Calculated properties

Task: estimate the HSE06 hybrid DFT result for Y₇Te₈I₅ (P1).
Answer: theoretical bandgap energy 1.59 eV

Q: What does HSE06 hybrid DFT give for Si9C9F (P-3m1)?
A: The theoretical bandgap energy is 2.64 eV.

Q: What does r2SCAN+U+rVV10 give for CuTaO₃ (C2/m)?
A: The theoretical bandgap energy is 2.17 eV.
When CuTaO3 (R-3c) is measured, the band gap is 2.23 eV (powder, diffuse reflectance).

Task: estimate the HSE06 hybrid DFT result for Cd₂Cr₃IrS₈ (C2/m).
Answer: theoretical bandgap energy 1.15 eV

Task: estimate the HSEsol result for LaTiSbO6 (P-1).
Answer: theoretical bandgap energy 4.64 eV

Task: estimate the r2SCAN meta-GGA result for Hf₂Au₂N (P3̄m1).
Answer: theoretical bandgap energy 0.00 eV

Task: estimate the DFT (PBEsol) result for Zr₂Ta₃Hg₂C₄ (P3̄m1).
Answer: theoretical bandgap energy 0.00 eV

Q: What does HSE06 hybrid DFT give for Ca2MnTiO6 (P21/c)?
A: The theoretical bandgap energy is 3.20 eV.

Q: What does HSE06 hybrid DFT give for BaSr₃In₂O₆Cl₂ (P4̄2₁m)?
A: The theoretical bandgap energy is 3.68 eV.

Task: estimate the r2SCAN+rVV10 result for InSbS₄ (P2/m).
Answer: theoretical bandgap energy 0.56 eV

Task: estimate the r2SCAN meta-GGA result for Sc₆Sn₂B (Fm3̄m).
Answer: theoretical bandgap energy 0.00 eV

Task: estimate the HSE06 hybrid DFT result for Zn₂ZrTiN₄ (Pc).
Answer: theoretical bandgap energy 2.97 eV

Q: What does HSE06 hybrid DFT give for Be₂SnO₄ (R3̄)?
A: The theoretical bandgap energy is 4.33 eV.

Q: What does r2SCAN+U give for alpha-SrCr₂O₄?
A: The theoretical bandgap energy is 3.24 eV.

Task: estimate the HSE06 hybrid DFT result for Na2(BH4)Cl (P-3m1).
Answer: theoretical bandgap energy 6.69 eV

Q: What does HSE06 hybrid DFT give for SrTa2N4 (Pnma)?
A: The theoretical bandgap energy is 1.80 eV.

Task: estimate the r2SCAN meta-GGA result for TiPt₅Al (P4/mmm).
Answer: theoretical bandgap energy 0.00 eV

Q: What does r2SCAN meta-GGA give for PdZrTe2 (R-3m)?
A: The theoretical bandgap energy is 0.00 eV.

Q: What does HSE06 hybrid DFT give for Li₁₀Sr₅Ge₄SiO₂₀ (I4̄)?
A: The theoretical bandgap energy is 6.13 eV.

Q: What does DD-r2SCANH with spin-orbit coupling give for Sr₄Ca₂Hf₃O₁₀S₂ (P2₁/c)?
A: The theoretical bandgap energy is 4.97 eV.

Task: estimate the DD-r2SCANH with spin-orbit coupling result for CeHf₇O₁₆ (P1).
Answer: theoretical bandgap energy 4.06 eV

Q: What does HSE06 hybrid DFT give for Ag₃Si₄H₄I₃ (P1̄)?
A: The theoretical bandgap energy is 2.32 eV.

Q: What does HSE06 hybrid DFT give for AgZnInTe₃ (Cm)?
A: The theoretical bandgap energy is 1.01 eV.

Task: estimate the HSE06 hybrid DFT result for KCuZnTiSe3S (P1).
Answer: theoretical bandgap energy 2.73 eV